We ran mBJ on famatinite-type In0.75Ga0.25As (+3% axial strain along [001] at fixed cross-section) and found that its calculated band gap is 0.49 eV. Experimentally, unstrained In0.75Ga0.25As (alloy, F-43m) has a band gap of 0.57 eV (13 K, photoluminescence).
When Cr2Ru3Rh3Zn4 (space group Pmmm) is calculated with SCAN+rVV10, the density of states within about 0.4 eV of the Fermi level is 0.729 states/eV per atom, the spin polarisation near the Fermi level is 30.09 % and the largest spin moment on one atom is 2.050 μB.
We ran PBEsol on Fe5RhPt2 (space group I4/mmm) (+1% (001) biaxial strain) and found that its calculated band gap is 0.00 eV.
We ran PBEsol+DMFT on KNaMnCl6 (space group P312) and found that its largest lasting moment of a d shell in the paramagnet is 3.244 μB and its largest instantaneous moment of a d shell is 3.451 μB.